Pb4ZrO6 (R-3c, no. 167) by SevenNet-l3i5 (machine-learned potential) (remark: without LO-TO splitting) → highest-frequency Γ mode without LO–TO splitting 557 1/cm
Mo3Cr3Ge2 (R32) by PET-OMat-S (machine-learned potential) (remark: without LO-TO splitting) → highest-frequency Γ mode without LO–TO splitting 273 1/cm
WSSe (R3m, no. 160), +1.5% biaxial strain parallel to (0001), zero out-of-plane strain by SevenNet-l3i5+D3(BJ) (machine-learned potential) (remark: without LO-TO splitting) → highest-frequency Γ mode without LO–TO splitting 397 1/cm; vs observed: WSSe (Janus 2H-type monolayer, P3m1): highest zone-centre phonon = 420 cm⁻¹ (monolayer, 298 K, Raman)
TlI, freestanding sheet, biaxial in-plane strain ε = +2% by DFT-LDA (remark: without LO-TO splitting) → highest-frequency Γ mode without LO–TO splitting 97 1/cm
CdBe3S2Se2 (P3m1, no. 156) by PET-OMAD-S (machine-learned potential) (remark: without LO-TO splitting) → highest-frequency Γ mode without LO–TO splitting 619 1/cm
Ge7Si (P3m1), +3% biaxial strain in the (0001) plane by GGA-PBEsol (remark: without LO-TO splitting) → highest-frequency Γ mode without LO–TO splitting 382 1/cm
TlGaBi2 (P4/mmm, no. 123) by PET-MAD-S 1.6 (machine-learned potential) (remark: doubtful: it relaxed to a cell whose proportions differ from the given one's by over 8%; without LO-TO splitting) → highest-frequency Γ mode without LO–TO splitting 111 1/cm
tetragonal BaC2 (I4/mmm, no. 139) by GGA-PBE (remark: without LO-TO splitting) → highest-frequency Γ mode without LO–TO splitting 1845 1/cm; vs observed: highest zone-centre phonon = 1832 cm⁻¹ (powder)
ordered AlSe0.5S0.5 (P-6m2, no. 187) by DFT-LDA (remark: without LO-TO splitting) → highest-frequency Γ mode without LO–TO splitting 486 1/cm
B1 TlCl by GGA-PBE (remark: without LO-TO splitting) → highest-frequency Γ mode without LO–TO splitting 64 1/cm; vs observed: TlCl (Pm-3m): zone-centre TO phonon = 63.7 cm⁻¹ (table mostly at 300 K)
InBNP (P3m1, no. 156), (0001) plane strained biaxially by -0.8% by PET-MAD-S 1.6+D3(BJ) (machine-learned potential) (remark: without LO-TO splitting) → highest-frequency Γ mode without LO–TO splitting 903 1/cm
CsCl-type LuHg (Pm-3m) by r²SCAN (remark: without LO-TO splitting) → highest-frequency Γ mode without LO–TO splitting 56 1/cm
SrCaCd2O4 (P4/mmm, no. 123) by SevenNet-0 (machine-learned potential) (remark: without LO-TO splitting) → highest-frequency Γ mode without LO–TO splitting 543 1/cm
anatase-type ZrO2 by GGA-PBE (remark: without LO-TO splitting) → highest-frequency Γ mode without LO–TO splitting 593 1/cm; vs observed: ZrO2 (monoclinic, P21/c): highest zone-centre phonon = 753 cm⁻¹ (powder, Raman spectroscopy)
In2CrO6 (P-31m, no. 162), [0001] axis strained uniaxially by +3% by MACE-MPA-0+D3(BJ) (machine-learned potential) (remark: without LO-TO splitting) → highest-frequency Γ mode without LO–TO splitting 573 1/cm
orthorhombic tridymite (SiO2) (C2221, no. 20) by GGA-PBE (remark: without LO-TO splitting) → highest-frequency Γ mode without LO–TO splitting 1206 1/cm; vs observed: SiO2 (rutile (stishovite), P42/mnm): highest zone-centre phonon = 967 cm⁻¹ (Raman scattering)
NbVSe4 (Cmmm) by MACE-MPA-0 (machine-learned potential) (remark: not the ground state; without LO-TO splitting) → highest-frequency Γ mode without LO–TO splitting 217 1/cm
Sc2InN3 (P-3m1) by GGA-PBE (remark: without LO-TO splitting) → highest-frequency Γ mode without LO–TO splitting 605 1/cm
L12 Fe3Pd by GGA-PBEsol (remark: without LO-TO splitting) → highest-frequency Γ mode without LO–TO splitting 290 1/cm
PbSi5N8 (Pm, no. 6) by PET-MAD-S 1.6 (machine-learned potential) (remark: without LO-TO splitting) → highest-frequency Γ mode without LO–TO splitting 1021 1/cm
ordered GaSe0.5S0.5 (P-3m1, no. 164) by PBE+D3(BJ) (remark: without LO-TO splitting) → highest-frequency Γ mode without LO–TO splitting 336 1/cm; vs observed: GaSe0.5S0.5 (alloy, layered hexagonal, P63/mmc): highest zone-centre phonon = 340 cm⁻¹ (Raman spectroscopy)
Sc2O3 (P-3m1) by GGA-PBEsol (remark: without LO-TO splitting) → highest-frequency Γ mode without LO–TO splitting 558 1/cm; vs observed: Sc2O3 (Ia-3): highest zone-centre phonon = 669 cm⁻¹ (powder, Raman)
CdZnCl4 (C2/m) by BLYP+D3 (remark: without LO-TO splitting) → highest-frequency Γ mode without LO–TO splitting 261 1/cm
Ti4Ir7Ge6 (Im-3m, no. 229) by PET-OMat-S (machine-learned potential) (remark: without LO-TO splitting) → highest-frequency Γ mode without LO–TO splitting 285 1/cm
cubic AlN (F-43m, no. 216) by GGA-PBEsol (remark: without LO-TO splitting) → highest-frequency Γ mode without LO–TO splitting 652 1/cm; vs observed: AlN (F-43m): highest zone-centre phonon = 646 cm⁻¹ (film, infrared spectroscopic ellipsometry)
LiS2O2Cl (Imm2, no. 44) by PBE+D3(BJ) (remark: without LO-TO splitting) → highest-frequency Γ mode without LO–TO splitting 904 1/cm
Al2NP (P-6m2, no. 187) by rVV10 (remark: without LO-TO splitting) → highest-frequency Γ mode without LO–TO splitting 711 1/cm
B2 RhAl (Pm-3m) by PBE+SOC (remark: without LO-TO splitting) → highest-frequency Γ mode without LO–TO splitting 276 1/cm
hcp Pd, (10-10) plane strained biaxially by -2% by r²SCAN (remark: without LO-TO splitting) → highest-frequency Γ mode without LO–TO splitting 224 1/cm
NaBiHf2O6 (P4/mmm, no. 123) by SevenNet-0+D3(BJ) (machine-learned potential) (remark: without LO-TO splitting) → highest-frequency Γ mode without LO–TO splitting 767 1/cm
CdSiP2 (I-42d) by r²SCAN (remark: without LO-TO splitting) → highest-frequency Γ mode without LO–TO splitting 477 1/cm
TiCoSi (P-62m, no. 189), (0001) plane strained biaxially by +0.5% by GGA-PBE (remark: without LO-TO splitting) → highest-frequency Γ mode without LO–TO splitting 432 1/cm